Crystal  Symmetry  Case  observed  Functional  Remark  Highest Γ-point phonon frequency [cm-1]
hexagonal-diamond germanium  No. 194  -  highest zone-centre phonon 299 cm⁻¹ (4-layer polytype, powder, Raman)  r2SCAN  without LO-TO splitting  299
wurtzite beryllia  -  -  highest zone-centre phonon 1097 cm⁻¹ (bromellite, Raman)  PBE  without LO-TO splitting  860
SbTe₄  No. 124  -  -  LDA  without LO-TO splitting  153
SnAg  No. 221  -  -  MACE-MPA-0 (machine-learned potential)  without LO-TO splitting  70
graphite (carbon)  No. 194  -  highest zone-centre phonon 1588 cm⁻¹ (graphite, E2u intralayer mode, IR active, infrared reflectance)  LDA  without LO-TO splitting  1612
Zn₄SSe₂Te  No. 156  -  -  PBEsol+D3(BJ)  without LO-TO splitting  330
SrCaF4  R-3m  -  -  PBE  without LO-TO splitting  312
rutile stannic oxide  -  uniaxially strained by -1% along [001]  unstrained SnO2 (rutile, P42/mnm): highest zone-centre phonon 779.2 cm⁻¹ (powder, Raman)  LDA  without LO-TO splitting  745
Ti₃ZrO₈  No. 65  -  -  r2SCAN+D3(BJ)-ATM  without LO-TO splitting  811
HgCdS₂  No. 115  -  -  PBEsol  without LO-TO splitting  278
beta-lithium aluminide  -  +0.75% (001) biaxial strain  -  revPBE  without LO-TO splitting  383
Bi₃AsSeTe₅  No. 8  -  -  PET-OMAD-S (machine-learned potential)  without LO-TO splitting  163
ZrNb7N8  Cmmm  -  -  PET-OMAD-S (machine-learned potential)  without LO-TO splitting  624
In₂AsBi  No. 115  -  -  vdW-DF  without LO-TO splitting  116
GeBi₂SeTe₃  No. 44  -  -  PET-OMAD-S (machine-learned potential)  without LO-TO splitting  202
ZrTiO₄ (zirconium titanate)  No. 12  -0.75% (010) biaxial strain  unstrained ZrTiO4 (zirconium titanate, Zr/Ti disordered, Pbcn): highest zone-centre phonon 790 cm⁻¹ (powder, Raman spectroscopy)  PBEsol  without LO-TO splitting  854